Computed values

Crystal & Space group & System & Method & Theoretical band gap [eV] & measured \\
\hline
SrY2O4 & Pnma & start: r²SCAN & GW (G0W0@r2SCAN) & 6.07 & band gap = 6.1 eV (vacuum-ultraviolet reflectance) \\